Computed values

Compound, Symmetry, Functional, Remark, Result, experimental value
Ra2BaAg3P3, P-62m, DFT (r2SCAN), -, r2SCAN high-frequency relative permittivity 11.13, -
PrRu2In2B, P4/mmm, DFT (PBE), -, density ρ 8.60 g/cm^3; formation energy with respect to competing phases 76 meV atom⁻¹; total DOS at the Fermi energy 0.40 per eV per atom, -
Mn2Fe2Rh4B, P4/mmm, DFT (r2SCAN), -, cell volume per atom 13 Å³/atom, -
K2Mn3F12, C2/m, r2SCAN+U, the magnetic order is undecided, magnetic moment 0.6 Bohr magnetons per atom, -
BeMnF4, Pnma, r2SCAN+U, -, cell volume per atom 12 Å³/atom, -
CrTi2S4, C2/m, DFT (r2SCAN), -, magnetic moment 0.0 Bohr magnetons per atom, -
LaW2Os2B4, P-4, DFT (PBE), -, cell volume per atom 14 Å³/atom, -
LiMg2Tl, Fm-3m, DFT (PBE), -, magnetic moment 0.0 Bohr magnetons per atom, -
Fe3Co3Ga2, Pn-3m, DFT (PBE), -, largest site-resolved magnetic moment 2.68 μ_B; saturation magnetisation μ_0M_s 1.29 T; unsigned degree of spin polarisation at EF 38 %; ferromagnetic stabilization energy relative to the lowest competing magnetic order 122 meV per magnetic atom, -
Mg2TaPt3, P4/mmm, DFT (r2SCAN), -, cell volume per atom 16 Å³/atom, -
Sc2Mn3Rh, R-3m, DFT (r2SCAN), -, largest site-resolved magnetic moment 3.47 μ_B; saturation magnetisation μ_0M_s 0.27 T; unsigned degree of spin polarisation at EF 6 %; ferromagnetic stabilization energy relative to the lowest competing magnetic order -195 meV per magnetic atom, -
K6F7, P-1, r2SCAN+rVV10, -, bulk modulus B0 21 GPa, -
La5Sn3, P6_3/mcm, r2SCAN+rVV10, -, cell volume per atom 34 Å³/atom, -
LiBaVS4, P4/nbm, DFT (PBE), -, magnetic moment 0.0 Bohr magnetons per atom, -
L10 CoPt, -, "r2SCAN with spin-orbit coupling, self-consistent", -, "MAE per unit volume K in r2SCAN with self-consistent spin-orbit coupling 3.99 MJ/m³; MAE per magnetic atom (r2SCAN, self-consistent) 0.665 meV", -
Tl2AlF5, P4/mmm, DFT (r2SCAN), -, cell volume per atom 16 Å³/atom, Tl2AlF5 (Cmcm): volume 19.32 Å³/atom (diffraction)